DFT results

Crystal & Space group & observed & Functional & Bulk modulus K [GPa] \\
\hline
rock-salt tantalum carbide & Fm$\bar{3}$m & bulk modulus 283 GPa (rock salt, single crystal, from measured single-crystal elastic constants) & r2SCANh & 350 \\
skutterudite Ru$_{4}$PrP$_{12}$ & - & bulk modulus 207 GPa (filled skutterudite) & r2SCAN, Reuss's bound at 300 K & 168 \\
rock-salt cesium fluoride & Fm$\bar{3}$m & bulk modulus 23.5 GPa (rock-salt) & BLYP & 19 \\
molybdenum borocarbide & Cmcm & - & PBE+D3 & 336 \\
jadarite LiNaHSiB$_{3}$O$_{8}$ & - & - & PET-MAD, Reuss's bound at 300 K, on a structure that the potential relaxed and DFT didn't & 50 \\
barium manganese fluoride & Cmc2$_{1}$ & - & BLYP, Reuss's bound, as under hydrostatic pressure & 49 \\
rutile tin dioxide & - & bulk modulus 212.3 GPa (adiabatic) & PBE0 & 212 \\
orthorhombic lanthanum gallate & - & bulk modulus 172 GPa (isothermal equation of state from diffraction to 2.2 GPa) & BEEF-vdW, under hydrostatic pressure & 146 \\
D03 GaFe$_{3}$ & - & - & vdW-DF3-opt2 & 189 \\
zinc-blende cadmium selenide & - & CdSe (P63mc): bulk modulus 53 GPa & LDA & 58 \\
cesium tetrachloromercurate & Pnma & - & r2SCAN, Reuss's bound, as under hydrostatic pressure & 9 \\
sodium nitrite & Imm2 & bulk modulus 21.9 GPa (single crystal, X-ray diffraction in a diamond anvil cell) & MS2, Reuss's bound, as under hydrostatic pressure & 28 \\
spinel ZnGa2O4 & Fd-3m & bulk modulus 233 GPa (spinel) & PET-OMAD, Reuss's bound at 300 K, on a structure that the potential relaxed and DFT didn't & 172 \\
Mg7Si4O14(OH)2 & C2 & Mg1.75SiH0.5O4 (alloy, wadsleyite, Imma): bulk modulus 153 GPa (single crystal, hydrous; K0' fixed at 4, single-crystal X-ray diffraction) & PBEsol, Reuss's bound at 300 K, on the crystal relaxed again in that & 130 \\
celestine (SrSO4) & Pnma & bulk modulus 82 GPa & SCAN & 74 \\
wurtzite zinc sulfide & P6$_{3}$mc & bulk modulus 76.4 GPa (single crystal) & r²SCAN & 78 \\